Computed values

Au8In in I4/mmm, -2.25% uniaxial strain along [110] by DFT (r2SCAN) → mean atomic volume 17.9 Å3/atom
C29H23OP in Cc, at 2 GPa by r2SCAN+D3(BJ) (remark: doubtful: the cell isn't fully relaxed) → mean atomic volume 8.8 Å3/atom [measured: C29H23OP (Cc) at ambient pressure: volume 10.57 Å³/atom (273 K, diffraction)]
ordered Mg0.25Zn0.75Pt in I4/mmm by SOGGA → mean atomic volume 14.1 Å3/atom
MgCdZn2Se4 in I-42m by BEEF-vdW → mean atomic volume 26.4 Å3/atom